Calculated properties

| Compound | Space group | System | Functional | Remark | Highest phonon wavenumber at q = 0 (without LO–TO splitting) [cm-1] | experimental value |
|---|---|---|---|---|---|---|
| In2GaAlS6 | P-6m2 | - | GGA-PBEsol | without LO-TO splitting | 443 | - |
| tetragonal Li6ZnO4 | P4_2/nmc | - | PET-OMAD-S (machine-learned potential) | without LO-TO splitting | 683 | - |
| trigonal ordered InP0.5As0.5 | P3m1 | - | PET-OMAD-S+D3(BJ) (machine-learned potential) | without LO-TO splitting | 310 | - |
| RuCo | Pm-3m | - | GGA-PBEsol | without LO-TO splitting | 219 | - |
| TiW | Pm-3m | - | PET-OMAD-S (machine-learned potential) | without LO-TO splitting | 262 | - |
| rhombohedral AlGaO3 | R3c | (0001) in-plane biaxial strain of +1.2% | LDA | without LO-TO splitting | 705 | - |
| Cd2Zn2S3Se | P3m1 | +1% biaxial strain in the (0001) plane | MACE-MPA-0 (machine-learned potential) | without LO-TO splitting | 301 | - |
| PtS2 | P-3m1 | +1% biaxial strain in the (0001) plane | PBE+D3(BJ) | without LO-TO splitting | 327 | PtS2 (P-3m1): highest zone-centre phonon = 343 cm⁻¹ (film, Raman) |
| hexagonal ordered Sn0.25Ge0.75 | P6_3mc | (0001) in-plane biaxial strain of -0.5% | GGA-PBEsol | without LO-TO splitting | 260 | - |
| Mg3Cd3Mn2O8 | Pmm2 | - | SevenNet-l3i5 (machine-learned potential) | not the ground state; without LO-TO splitting | 500 | - |
| β-NaS | P6_3/mmc | (11-20) in-plane biaxial strain of +1.5% | GGA-PBEsol | without LO-TO splitting | 438 | unstrained NaS (P63/mmc): highest zone-centre phonon = 450 cm⁻¹ (powder, Raman) |
| rhombohedral ordered ZnGe0.5Sn0.5O3 | R3 | - | rigid-ion Morse (force field) | without LO-TO splitting | 809 | - |
| cubic PbAsO3 | Fm-3m | - | MACE-MPA-0 (machine-learned potential) | without LO-TO splitting | 504 | - |
| orthorhombic LiSbS2 | Pmmm | - | PET-OMat-S (machine-learned potential) | without LO-TO splitting | 360 | - |
| rock-salt VN | Fm-3m | - | GGA-PBE | without LO-TO splitting | 362 | - |
| trigonal ordered Ge0.875Si0.125 | P3m1 | - | PET-OMAD-S (machine-learned potential) | without LO-TO splitting | 381 | - |
| tetragonal CdZn2Te3 | I-4m2 | - | GGA-PBEsol | without LO-TO splitting | 184 | - |
| InGaN2 | P3m1 | - | PET-MAD-S 1.6 (machine-learned potential) | without LO-TO splitting | 660 | - |
| 15R-SiC | - | (0001) in-plane biaxial strain of +2.4% | GGA-PBEsol | without LO-TO splitting | 899 | unstrained SiC (15R, R3m): highest zone-centre phonon = 965 cm⁻¹ (Raman) |
| cubic HfW | Pm-3m | (110) in-plane biaxial strain of +2.4% | PET-OMAD-S (machine-learned potential) | without LO-TO splitting | 170 | - |
| cubic Cu2O | Pn-3m | - | PBE+U | without LO-TO splitting | 589 | highest zone-centre phonon = 79 meV (Γ4- (Γ15-) mode) |
| wurtzite HgTe | - | (11-20) in-plane biaxial strain of -1.2% | Stillinger-Weber (force field) | without LO-TO splitting | 173 | HgTe (zinc blende, F-43m): highest zone-centre phonon = 116 cm⁻¹ (film, 1.5 K, resonant Raman scattering) |
| α-quartz GeO2 | P3_221 | - | LDA | without LO-TO splitting | 914 | highest zone-centre phonon = 960 cm⁻¹ (Raman) |
| monoclinic NbMo2CrN4 | P2/m | - | MACE-MPA-0 (machine-learned potential) | without LO-TO splitting | 618 | - |